face-centered tetragonal indium metal; GGA-PBEsol; crystal density: 7.449 g/cc; vs observed: density = 7.31 g/cm³ (face-centred tetragonal, 293 K)
trigonal AlInPAs (P3m1), (0001) biaxial strain, ε = +1.2%; PET-MAD-S 1.6 (machine-learned potential); directionally averaged lattice thermal conductivity κ_L at 300 K: 34.52 W m-1 K-1; in-plane (⊥ c) lattice thermal conductivity at 300 K: 37.63 W m-1 K-1; c-axis κ_lat at 300 K: 28.31 W m-1 K-1; average κ_L at 300 K (isotopically pure): 34.60 W m-1 K-1
C15 Laves phase V2Ta, (001) biaxial strain, ε = +3%; r2SCAN meta-GGA; ρ_0λ along c: 10.14 10⁻¹⁶ Ω m²; strain-induced change in total energy: 14.46 meV/atom; average in-plane stress (σ_xx + σ_yy)/2 (tensile > 0): 5.826 GPa
zinc blende beryllium monosulfide, [111] axis strained uniaxially by -1.5%; r2SCAN0; theoretical band-gap energy: 4.89 eV; vs observed: unstrained BeS (F-43m): band gap = 5.5 eV
tetragonal sodium zinc antimonide (NaZnSb) (P4/nmm), (001) biaxial strain, ε = +2%; DFT-LDA; D(E) averaged from about 0.2 eV below to about 0.2 eV above E_F: 0.110 states/eV per atom
W3Ta (P42/mmc); MACE-MPA-0 (machine-learned potential); elastic stiffness constant C44: 60.28 GPa; Voigt-Reuss-Hill Poisson ratio ν_VRH: 0.353; v_L (polycrystal): 4.519 km s⁻¹; transverse elastic wave velocity in the polycrystal: 2.153 km s⁻¹; Debye temperature (elastic): 281.6 K
cubic ordered LiI0.125Cl0.875 (Fm-3m); GGA-PBEsol; ΔE_f: -1.79 eV atom⁻¹
hexagonal WSiC2 (P63mc); PET-OMat-S (machine-learned potential) (remark: without LO-TO splitting); highest Γ-point phonon frequency: 796 1/cm
cubic PtZrGe (F-43m), [110] axis strained uniaxially by -2%; GGA-PBEsol; crystal density: 10.41 g/cc; average nearest-neighbor distance: 2.637 Å; minimum first-shell distance around Ge: 2.634 Å; longest Ge bond length in the first coordination shell: 2.665 Å; average transverse strain: 0.659 %
TaAs (I41md); MS2; mean atomic volume: 17.0 Å^3/atom
hcp elemental ruthenium, at 3 GPa; SCAN; mean atomic volume: 13.3 Å^3/atom; vs observed: Ru (P63/mmc) at ambient pressure: volume = 13.57 Å³/atom (diffraction)
rhombohedral SnCdS2 (R3m); r2SCAN meta-GGA; theoretical minimum vertical band gap: 1.512 eV